Simulation summary

AgCuFeCrO₄ (space group P2/m) was studied in r2SCAN+U (remark: the magnetic order is undecided), where its maximum local moment m_max equals 3.98 Bohr magnetons, its magnetization equals 0.25 T and its energy of the lowest non-ferromagnetic order relative to the ferromagnetic state equals -20 meV per magnetic atom.

Within r2SCAN+U, Li₂Mn₄FeAlO₈ (space group Cc) is found to have a ρ of 3.85 g/cm³ and a decomposition energy (negative if stable) of 21 meV/atom.

Within r²SCAN, CaHf₅Pd (space group C2/m) is found to have an average volume per atom of 23.0 A^3/atom.

Within r2SCAN+rVV10, Cu₂TaNiS₄ (space group P-42m) is found to have an average volume per atom of 19.9 A^3/atom.

alpha-Al₂O₃ (space group R-3c) was studied in r²SCAN, where its shear modulus equals 164.9 GPa and its elastic modulus (E) equals 407 GPa. In the lab, it shows a shear modulus of 145 GPa (ceramic, 99% alumina, sintered, not fully dense, sonic method) and a Young's modulus of 400 GPa (rhombohedral, ceramic, 293 K).

BaGe₂NbN₅ (space group P-62c) was studied in r²SCAN, where its formation energy from the elements equals -0.43 eV/atom.

Sc2SnO5 (space group P-1) was studied in r2SCAN+rVV10, where its average volume per atom equals 11.6 A^3/atom.

alpha-CaF₂ was studied in derived from diffusion Monte Carlo on cohesion (with LDA's fixed nodes) and from the RPA on formation and cohesion (on r2SCAN's orbitals), where its RPA underbinding in the cohesive energy equals 0.24 eV/atom.

Within r²SCAN, MnSc₂S₄ (space group Imma) is found to have a maximum local moment m_max of 4.34 Bohr magnetons, a magnetization of 0.00 T and an energy of the lowest non-ferromagnetic order relative to the ferromagnetic state of -6 meV per magnetic atom. Measurements on MnSc2S4 (cubic spinel, Fd-3m) find an ordered moment of 5.27 μB (single crystal, for Mn, 1.38 K, single-crystal neutron diffraction refinement).

CaPtH₆ (space group F-43m) was studied in r²SCAN, where its total magnetic moment per atom equals 0.00 μB per atom.

YCu₃Sb₃ (space group P4/nmm) was studied in r2SCAN+rVV10, where its average volume per atom equals 21.3 A^3/atom.

Within r²SCAN, V₁₁MnGa₆N₆ (space group P31m) is found to have a formation energy from the elements of -0.83 eV/atom.